{"formula": "ordered GeS0.5Se0.25Te0.25 (010)", "sg": "#8", "case": "5.9 Å thin film", "xc": "DFT (PBEsol)", "IP [eV]": 4.8}
{"formula": "CrSiTe3", "case": "neutral Si on the Cr site (Si_Cr) in a sheet, 30-atom supercell", "xc": "HSE06 hybrid DFT", "remark": "doubtful: the step to a band edge, which was taken from another method's bands, may not hold here", "IP [eV]": 4.7}
{"formula": "CaC2-I (110)", "sg": "#139", "case": "10.8 Å thin film", "xc": "HSE06@PBE", "IP [eV]": 5.8}
{"formula": "ordered InP0.2As0.8 (11-20)", "sg": "#160", "case": "6.4 Å thin film", "xc": "r2SCAN meta-GGA", "IP [eV]": 5.2}
{"formula": "GaS", "sg": "#166", "case": "2D sheet, 2-layer stack", "lab value": "GaS (P63/mmc): ionisation energy = 6.5 eV", "xc": "rVV10", "IP [eV]": 6.0}
{"formula": "2H beta-GaSe", "case": "2D sheet, 2-layer stack", "lab value": "GaSe (P-6m2): ionisation energy = 5.4 eV (ultraviolet photoemission in ultrahigh vacuum)", "xc": "r²SCAN+D3(BJ)", "IP [eV]": 5.8}
{"formula": "ordered Si0.5Ge0.5O2 (100)", "sg": "#4", "case": "4.4 Å thin film", "xc": "DFT (PBE)", "IP [eV]": 8.3}
{"formula": "β-LiAsSe2 (010)", "case": "10.8 Å thin film", "xc": "DFT (PBEsol)", "IP [eV]": 5.2}
{"formula": "t-ZrO2 (100)", "case": "5.3 Å thin film", "xc": "DFT-LDA", "IP [eV]": 4.9}
{"formula": "alpha-PbO2-type GeO2", "sg": "Pbcn", "case": "(100) surface, 6.6 Å film", "xc": "revPBE", "IP [eV]": 8.3}
{"formula": "wurtzite CdTe (10-10)", "sg": "#186", "case": "11.9 Å thin film", "lab value": "CdTe (F-43m): ionisation energy = 5.8 eV", "xc": "RPBE+D3", "IP [eV]": 5.2}
{"formula": "PdPtSe2S2 (001)", "sg": "#14", "case": "5.6 Å thin film", "xc": "DFT (PBE)", "IP [eV]": 5.2}
{"formula": "ZnTe", "case": "(10-10) film, about 11 Å thick, with S for the outermost Te", "xc": "HSE06@PBE", "IP [eV]": 5.9}
{"formula": "CuPt-ordered In0.5Al0.5P (11-20)", "sg": "#160", "case": "8.0 Å thin film", "xc": "PBE+D3(BJ)", "IP [eV]": 5.5}
{"formula": "InGaAlN3", "sg": "Cm", "case": "(010) surface, 4.9 Å film", "xc": "HSE06@PBE", "IP [eV]": 5.9}
{"formula": "TiSSe", "sg": "#186", "case": "2D sheet, 4-layer stack", "xc": "r²SCAN+rVV10", "remark": "doubtful", "IP [eV]": 5.9}